Simulation summary

zinc-blende MgSe in F-43m by DD-r2SCANH => computed largest eigenvalue gap in the neighborhood of the Fermi level 4.637 eV, computed energy gap between occupied and unoccupied states 4.637 eV [expt.: band gap = 4.05 eV (zinc blende, 300 K)]
hexagonal Cu₁₂Al₃Sn in P-6m2, #187 by PBEsol => formation energy from the elements -0.14 eV per atom
Mg6Pd2AlGa in Pmm2 by r2SCAN (remark: doubtful: the cell and its end members may not have kept one structure) => mixing enthalpy with respect to Pmmn Mg₃PdGa and Pmmn Mg₃PdAl 1.286 meV atom⁻¹
monoclinic Mg₂Y₆C in C2/m, #12 by HSE06 (remark: doubtful: it includes the strain energy of another functional's geometry) => formation energy from the elements -0.22 eV per atom
orthorhombic WCrB in Pnma, #62 by r2SCAN+rVV10 => formation energy from the elements -0.31 eV per atom
orthorhombic SrGeOSe₂ in P2₁2₁2₁, #19, (100) slab, 9.3 Å film by r2SCAN => E_vac − E_CBM 3.42 eV
cubic nickel(II) orthosilicate in Fd-3m, #227 by PBEsol+U => maximum local spin moment 1.751 Bohr magnetons [expt.: Ni2SiO4 (Pnma): ordered moment = 2.08 μB (for Ni, 2 K, neutron powder diffraction)]
triclinic Pb₃SnSe₄ in P-1, #2, neutral Sn vacancy, 32-atom cell by HSE06 => computed largest eigenvalue gap in the neighborhood of the Fermi level 0.555 eV, computed energy gap between occupied and unoccupied states 0.000 eV
YPd6Ga4 in P-6m2, Hg substituting for Ga (9-fold site), 1 in 12 by PBEsol => N(E) within ~0.4 eV of E_F 0.403 states/eV per atom
orthorhombic BaSr₂RuO₅ in Imm2, #44 by PBEsol => mean atomic volume 15.0 Å^3/atom
tetragonal RuPt₂Ni₂Al₅ in P4mm, #99, Sn at the Al position (site 2 of 5), 20% Sn by HISS => N(E) within ~0.4 eV of E_F 0.255 states/eV per atom
orthorhombic dititanium carbide in Pnma, #62 by r2SCAN+D3(BJ)-ATM => formation energy from the elements -0.78 eV per atom
MgZrZn₂, (110)-oriented slab, about 12 Å thick, with Ag for the outermost Mg by HSE06 => N(E) within ~0.2 eV of E_F 0.461 states/eV per atom
tetragonal Y₂Pd₂In in P4/mbm, #127, Ni at the Pd position, 1 in 12 by r2SCAN => N(E) within ~0.4 eV of E_F 0.553 states/eV per atom
tetragonal ZnAl₃ in P4/mmm, #123, (110) slab, 6.0 Å film by rMS-RPBEl => workfunction 4.42 eV
AgCu₄Al₂, (100)-oriented slab, about 8 Å thick (on the ordered crystal's own axes) by PBEsol => length of lattice vector a 3.010 Å, lattice parameter b 19.93 Å, nearest-neighbor distance averaged over all atoms 2.492 Å, out-of-plane distance between the outermost atoms 6.102 Å
trigonal BaYPt₂P₂ in P-3m1, #164, neutral P interstitial, 24-atom cell, from the pure elements by PBEsol => defect formation enthalpy ΔH_f 1.55 eV
rhombohedral ordered Cd₀.₂₅Hg₀.₇₅Se₀.₂₅S₀.₇₅ in R3m, #160 by PET-MAD-S 1.6 (machine-learned potential) => G_VRH 12.81 GPa, Hill-averaged Young's modulus 35.56 GPa, max. Γ phonon freq. (computed cell) 260.9 cm⁻¹, mixing enthalpy with respect to P-43m CdHg₃Se₄ and P-43m CdHg₃S₄ 3.964 meV atom⁻¹, VRH Poisson's ratio 0.388, isotropic aggregate V_P 3.184 km/s
tetragonal BaFe₂Se₄ in I4/m, #87 by PBEsol (remark: not the ground state; doubtful) => mean atomic volume 22.1 Å^3/atom
hexagonal barium disilicide in P6/mmm, #191, (10-11) slab, 17.3 Å film by HSE06 => computed electronic band gap 0.00 eV [expt.: bulk BaSi2 (orthorhombic BaSi2 type, Pnma): band gap = 1.3 eV (300 K, indirect)]
HgCr2O4 in I41/amd by PBEsol => maximum local spin moment 2.321 Bohr magnetons [expt.: HgCr2O4 (Fd-3m): ordered moment = 1.74 μB (for Cr, assuming a single magnetic phase, at a low temperature, by neutron diffraction, on a polycrystal)]
trigonal ordered Mg₀.₂₅Cd₀.₇₅Se in P3m1, #156, Sb at the Se position (site 1 of 4), 1 in 16 by HSE06 => computed energy gap between occupied and unoccupied states 0.000 eV
monoclinic Y₆GaTe₅ in C2/m, #12 by PET-OMat-S (machine-learned potential) => G_VRH 26.68 GPa, Hill-averaged Young's modulus 68.74 GPa, VRH Poisson's ratio 0.288, isotropic aggregate V_P 3.901 km/s, v_t (polycrystal) 2.128 km/s, Debye temperature from elastic wave velocities 229.6 K
tetragonal ScPt₅Zn₄ in P4/mmm, #123 by SOGGA (remark: doubtful: it includes the strain energy of another functional's geometry) => formation energy from the elements -0.67 eV per atom
cubic Hf₃Ag in Pm-3n, #223 by HSE06 => computed electronic band gap 0.00 eV
tetragonal Li₂CaHfF₈ in I-4, #82, neutral Hf interstitial, 24-atom cell by vdW-DF (remark: doubtful: differences from other cells or methods may come from unequal k-meshes, smearings or other settings) => maximum local spin moment 0.699 Bohr magnetons
Mg3Zn5S5Te3 in P3m1, Sb substituting for S (site 5 of 5), 1 in 15 by r2SCAN => energy of substitution 2.52 eV
TiTaNbRh in P4mm, (110) surface, 9.0 Å film by r2SCAN => nearest-neighbor distance averaged over all atoms 2.673 Å, extent of the slab's atomic coordinates along the surface normal 6.882 Å, shortest interatomic contact 2.566 Å
trigonal Mo₂Cr₂CN₃ in P3m1, #156 by r2SCAN => length of lattice vector a 2.786 Å, c lattice constant 10.87 Å
tetragonal Mg₂Ir₅B₂Ge in P4/mbm, #127 by LDA => N(E) within ~0.4 eV of E_F 0.172 states/eV per atom
monoclinic ordered Mg₀.₅Hg₀.₅Te₀.₅Se₀.₅ in Pm, #6 by r2SCAN => directional harmonic mean hole mass ⟨1/m_h*⟩⁻¹ 0.481 m_0, G_VRH 14.42 GPa, Hill-averaged Young's modulus 38.94 GPa, mixing enthalpy with respect to Pmn21 MgHgTe₂ and Pmn21 MgHgSe₂ 14.48 meV atom⁻¹, VRH Poisson's ratio 0.350, isotropic aggregate V_P 3.295 km/s
IrRhCo2 in I-4m2 by MGGAC => N(E) within ~0.2 eV of E_F 1.023 states/eV per atom, mean magnitude of the group velocity on the Fermi surface 2.832 10⁵ m/s, spin polarisation in the vicinity of the Fermi level -7.41 %, maximum local spin moment 2.131 Bohr magnetons